| crystal | space group | measured | functional | V(300 K) from r2SCAN with phonon contributions [A^3/atom] |
|---|---|---|---|---|
| NiS₂ | Fd3̄m | NiS2 (Pa-3): volume = 15.24 Å³/atom (135 K, diffraction) | r2SCAN+rVV10, at 300 K with vibrations | 17.06 |
| NiAs-type MnSe | - | MnSe (P63mc): volume = 24.70 Å³/atom (diffraction) | r2SCAN, at 300 K with vibrations | 20.05 |
| Ge₃N₄ | I4̄3d | - | r2SCAN, at 300 K with vibrations | 11.34 |
| AlLuO₃ | Pnma | - | r2SCAN, at 300 K with vibrations | 10.03 |